First-principles data

formula; symmetry; system; functional; remark; result; measured
TiC2O6; C222; -; PBEsol; -; "density 2.725 g/cm³; mean distance to the nearest neighbour 1.421 Å; lattice constant a 4.242 Å; lattice constant b 8.980 Å; lattice constant c 5.371 Å; mean distance from the C site to its 4 nearest neighbours 1.389 Å"; -
Cu (copper); -; -; PBEsol; -; "density of states within about 0.2 eV of the Fermi level 0.298 states/eV per atom; mean Fermi velocity 10.87 10⁵ m/s; shear modulus (Hill average) 61.81 GPa; Young's modulus (Hill average) 165.3 GPa; elastic constant C11 211.8 GPa; elastic constant C12 148.6 GPa"; shear modulus 48.3 GPa (293 K, 99.9% purity), Young's modulus 130 GPa (fcc, 298 K), C11 168.4 GPa (single crystal, 300 K, adiabatic), C12 121.4 GPa (single crystal, 300 K)
PbBa₂GeF₁₂; C2/m, no. 12; -4.5% uniaxial strain along [010]; PBEsol; -; volume 14.8 Å³/atom; -
GeSi₂N₄; R3m, no. 160; +2.4% uniaxial strain along [1-100], other dimensions held; PBE; -; "mean distance to the nearest neighbour 1.877 Å; shortest distance from N to its first shell of neighbours 1.822 Å; longest distance from N to its first shell of neighbours 2.009 Å"; -
Ti₂ZrPb₃O₉; Pmm2, no. 25; +2% biaxial strain in the (001) plane, other dimensions held; r2SCAN; -; calculated smallest direct gap 2.659 eV; -
antifluorite dilithium selenide; Fm3̄m, no. 225; -; GW (G0W0@PBE); -; calculated band gap 4.50 eV; -
β-zinc metaphosphate; -; +0.5% uniaxial strain along [010]; PET-OMat-S (machine-learned potential); -; volume 14.1 Å³/atom; unstrained ZnP2O6 (Cc): volume 13.17 Å³/atom (293 K, diffraction)
TiHfGe₂Si₂; C2, no. 5; -0.8% uniaxial strain along [001]; PBE; -; "density of states within about 0.2 eV of the Fermi level 0.349 states/eV per atom; energy relative to the unstrained cell 0.938 meV/atom; uniaxial stress, positive in tension -2.204 GPa"; -
WZrCo₂O₈; Amm2, no. 38; -; r2SCAN; not the ground state; magnetic moment 0.67 μB/atom; -
ordered Hg₀.₅Zn₀.₅S; P6₃mc, no. 186; +0.8% uniaxial strain along [11-20]; PBEsol+D3(BJ)+U; -; calculated smallest direct gap 0.370 eV; -
TiCo2Ni; P4/mmm; +1.6% biaxial strain in the (100) plane, other dimensions held; r2SCAN; doubtful; calculated band gap 0.00 eV; -
CoYSrO₄; Cmmm, no. 65; Amm2 order with 67% unlike pairs; PBEsol; -; volume 11.7 Å³/atom; -